GGA-PBEsol run on Pd3Cu in Cmmm, +0.8% biaxial strain in the (001) plane finished: average DOS within approximately ±0.2 eV of the Fermi level = 1.124 states/eV per atom, mean magnitude of the group velocity on the Fermi surface = 3.335 10⁵ m/s, mean biaxial stress (tension positive) = 2.506 GPa
vdW-DF-cx run on CaNS3 in R-3 finished: average DOS within approximately ±0.2 eV of the Fermi level = 0.146 states/eV per atom
GGA-PBEsol run on dhcp aluminum in P63/mmc finished: average DOS within approximately ±0.2 eV of the Fermi level = 0.404 states/eV per atom, mean magnitude of the group velocity on the Fermi surface = 13.03 10⁵ m/s
GGA-PBE run on CoNiCu2 in P3m1, -1.6% biaxial strain in the (0001) plane finished: average DOS within approximately ±0.2 eV of the Fermi level = 0.646 states/eV per atom, degree of spin polarisation around EF = -34.48 %, largest local magnetic moment (spin contribution) = 1.656 Bohr magnetons
GGA-PBEsol run on zincblende manganese mononitride (remark: doubtful) finished: average DOS within approximately ±0.2 eV of the Fermi level = 0.575 states/eV per atom
r2SCAN+rVV10 run on β-MoGe2 in I4/mmm finished: average DOS within approximately ±0.2 eV of the Fermi level = 0.155 states/eV per atom, mean magnitude of the group velocity on the Fermi surface = 4.173 10⁵ m/s
DFT-LDA run on GaLiCs2I6 in P4/mmm finished: average DOS within approximately ±0.2 eV of the Fermi level = 0.247 states/eV per atom
revPBE+D3(BJ) run on tin carbide in Pnnm finished: average DOS within approximately ±0.2 eV of the Fermi level = 0.100 states/eV per atom
WC run on MoWS6 in P4mm (remark: doubtful) finished: average DOS within approximately ±0.2 eV of the Fermi level = 0.277 states/eV per atom
GGA-PBE run on AlIn in Pm-3m finished: average DOS within approximately ±0.2 eV of the Fermi level = 0.463 states/eV per atom, elastic stiffness constant C11 = 40.15 GPa, elastic stiffness constant C12 = 50.29 GPa, elastic stiffness constant C44 = 13.67 GPa
GGA-PBE run on bcc iron in Im-3m finished: average DOS within approximately ±0.2 eV of the Fermi level = 0.959 states/eV per atom, mean magnitude of the group velocity on the Fermi surface = 3.995 10⁵ m/s, degree of spin polarisation around EF = 47.32 %, arithmetic mean of the Voigt and Reuss shear moduli = 86.46 GPa, E_VRH = 225.4 GPa, elastic stiffness constant C11 = 277.7 GPa [measured: shear modulus 81.6 GPa (293 K, soft), Young's modulus 210 GPa (99% Fe), C11 230 GPa (bcc)]
r2SCAN+D3(BJ) run on BaMg4Si3 in P4/mmm finished: average DOS within approximately ±0.2 eV of the Fermi level = 0.109 states/eV per atom
GGA-PBE run on WC-type molybdenum monocarbide finished: average DOS within approximately ±0.2 eV of the Fermi level = 0.216 states/eV per atom, mean magnitude of the group velocity on the Fermi surface = 5.504 10⁵ m/s
GGA-PBE run on TiZrGe2 in Pmmn, under 3 GPa finished: average DOS within approximately ±0.2 eV of the Fermi level = 0.385 states/eV per atom
r2SCAN meta-GGA run on HfNbO4 in P-4m2, on the lattice of HfTiO4 finished: average DOS within approximately ±0.2 eV of the Fermi level = 0.676 states/eV per atom
GGA-PBE run on AlCNi3 in Pm-3m finished: average DOS within approximately ±0.2 eV of the Fermi level = 0.426 states/eV per atom, arithmetic mean of the Voigt and Reuss shear moduli = 74.49 GPa, E_VRH = 199.0 GPa, elastic stiffness constant C11 = 369.6 GPa, elastic stiffness constant C12 = 118.3 GPa, elastic stiffness constant C44 = 51.75 GPa
GGA-PBEsol run on NiLa2Si6 in Amm2, using the La2PtSi6 cell parameters finished: average DOS within approximately ±0.2 eV of the Fermi level = 0.365 states/eV per atom
r2SCAN+D3(BJ) run on HfTi2CN2 in I4/mmm, uniaxial [001] strain of -4.5% finished: average DOS within approximately ±0.2 eV of the Fermi level = 0.329 states/eV per atom, strain energy per atom = 46.87 meV per atom, tension-positive uniaxial stress = -34.64 GPa
r2SCAN meta-GGA run on Ta2HfZrSi2 in Amm2, under 6 GPa finished: average DOS within approximately ±0.2 eV of the Fermi level = 0.686 states/eV per atom
r2SCAN meta-GGA run on BiMn2SrO6 in I4mm, uniaxial [100] strain of -3.6% finished: average DOS within approximately ±0.2 eV of the Fermi level = 0.111 states/eV per atom, degree of spin polarisation around EF = 100 %, largest local magnetic moment (spin contribution) = 2.969 Bohr magnetons, strain energy per atom = 12.21 meV per atom, tension-positive uniaxial stress = -9.711 GPa
r2SCAN meta-GGA run on TaVC2 in P4/mmm finished: average DOS within approximately ±0.2 eV of the Fermi level = 0.491 states/eV per atom, mean magnitude of the group velocity on the Fermi surface = 5.356 10⁵ m/s
GGA-PBE run on MnNaCs2F6 in Fm-3m finished: average DOS within approximately ±0.2 eV of the Fermi level = 0.504 states/eV per atom, degree of spin polarisation around EF = 100 %, largest local magnetic moment (spin contribution) = 3.673 Bohr magnetons
r2SCAN meta-GGA run on HfZrTi2Si4 in Pmm2 finished: average DOS within approximately ±0.2 eV of the Fermi level = 0.414 states/eV per atom
GGA-PBE run on Zr2CN in R-3m finished: average DOS within approximately ±0.2 eV of the Fermi level = 0.252 states/eV per atom, mean magnitude of the group velocity on the Fermi surface = 8.162 10⁵ m/s
PW91 run on CoCaO2 in P4/mmm, uniaxial [100] strain of +1% finished: average DOS within approximately ±0.2 eV of the Fermi level = 0.772 states/eV per atom, mean magnitude of the group velocity on the Fermi surface = 2.679 10⁵ m/s, degree of spin polarisation around EF = -73.83 %, largest local magnetic moment (spin contribution) = 1.671 Bohr magnetons
GGA-PBE run on MoSiC2 in P63mc, (0001) biaxial strain, ε = +2% (remark: doubtful) finished: average DOS within approximately ±0.2 eV of the Fermi level = 0.344 states/eV per atom
GGA-PBE run on PdCo in Pm-3m finished: average DOS within approximately ±0.2 eV of the Fermi level = 1.609 states/eV per atom, mean magnitude of the group velocity on the Fermi surface = 2.396 10⁵ m/s, degree of spin polarisation around EF = -87.82 %, largest local magnetic moment (spin contribution) = 1.980 Bohr magnetons [measured: PdCo (alloy, Fm-3m): ordered moment 2 μB (for Co, neutron diffuse scattering)]
GGA-PBEsol run on LiNbO3-type InFeO3 in R3c (remark: not the ground state) finished: average DOS within approximately ±0.2 eV of the Fermi level = 0.723 states/eV per atom, degree of spin polarisation around EF = -66.74 %, largest local magnetic moment (spin contribution) = 2.711 Bohr magnetons
DFT-LDA run on Si7C in Amm2 finished: average DOS within approximately ±0.2 eV of the Fermi level = 0.088 states/eV per atom
DFT-LDA run on ReWSSe3 in P3m1 finished: average DOS within approximately ±0.2 eV of the Fermi level = 0.464 states/eV per atom
DFT-LDA run on Ni2Cu5 in C2/m finished: average DOS within approximately ±0.2 eV of the Fermi level = 0.505 states/eV per atom
DFT-LDA run on WVS2Se2 in P3m1 finished: average DOS within approximately ±0.2 eV of the Fermi level = 0.535 states/eV per atom, degree of spin polarisation around EF = -8.75 %, largest local magnetic moment (spin contribution) = 0.248 Bohr magnetons